We ran DFT-PBEsol on K2TeS3 [Cc] (remark: without LO-TO splitting) and found that its highest zone-center phonon frequency is 351 cm-1. Experiment gives K2TeS3 (P21/c) a highest zone-centre phonon of 371 cm⁻¹ (far-infrared spectroscopy). When KAg₂SbSe₄ [I4̄2m] is calculated with DFT-HSE06 (remark: without LO-TO splitting), the highest zone-center phonon frequency is 256 cm-1. We ran DFT-PBEsol on AuAg₃In₂ [Pm] (remark: without LO-TO splitting) and found that its highest zone-center phonon frequency is 157 cm-1. We ran PET-OMat-S (machine-learned potential) on Sc₃Pd₂Mg [P4/mmm] (remark: without LO-TO splitting) and found that its highest zone-center phonon frequency is 272 cm-1. When AgIn2 [Fm-3m] (on the lattice of CuIn2) is calculated with DFT (LDA) (remark: without LO-TO splitting), the highest zone-center phonon frequency is 190 cm-1. When K₃In₂Br₅ [I4/mmm] is calculated with DFT-PBEsol (remark: without LO-TO splitting), the highest zone-center phonon frequency is 135 cm-1. When Bi₂O₂Se [I4/mmm] (+3% shear strain between [001] and [110]) is calculated with PET-MAD-S 1.6 (machine-learned potential) (remark: without LO-TO splitting), the highest zone-center phonon frequency is 428 cm-1. When Y₂Si₃ [Imm2] is calculated with DFT-PBEsol (remark: without LO-TO splitting), the highest zone-center phonon frequency is 449 cm-1. When SrRuTeO₆ [P312] is calculated with DFT-r2SCAN (remark: without LO-TO splitting), the highest zone-center phonon frequency is 672 cm-1. When SrIn5 [P6/mmm] is calculated with DFT-HSE06 (remark: without LO-TO splitting), the highest zone-center phonon frequency is 128 cm-1. When ordered Cd₀.₂₅Hg₀.₇₅Te [R3m] (at 0.5 GPa) is calculated with DFT-PBEsol (remark: without LO-TO splitting), the highest zone-center phonon frequency is 150 cm-1. When GeS₂ [P3₁21] is calculated with DFT-PBEsol (remark: without LO-TO splitting), the highest zone-center phonon frequency is 394 cm-1. When IrAgCuAl [F4̄3m] is calculated with DFT-PBEsol (remark: without LO-TO splitting), the highest zone-center phonon frequency is 283 cm-1. When CaO (+1.6% biaxial strain in the (111) plane) is calculated with r2SCAN+D3(BJ)-ATM (remark: without LO-TO splitting), the highest zone-center phonon frequency is 275 cm-1. Measurements on unstrained CaO (Fm-3m) find a highest zone-centre phonon of 311 cm⁻¹. We ran PET-OMAD-S (machine-learned potential) on SrZn₂In [F4̄3m] (on the lattice of SrMg2In) (remark: without LO-TO splitting) and found that its highest zone-center phonon frequency is 129 cm-1. When TiTaNbRh [F4̄3m] is calculated with PET-OMAD-S (machine-learned potential) (remark: without LO-TO splitting), the highest zone-center phonon frequency is 226 cm-1.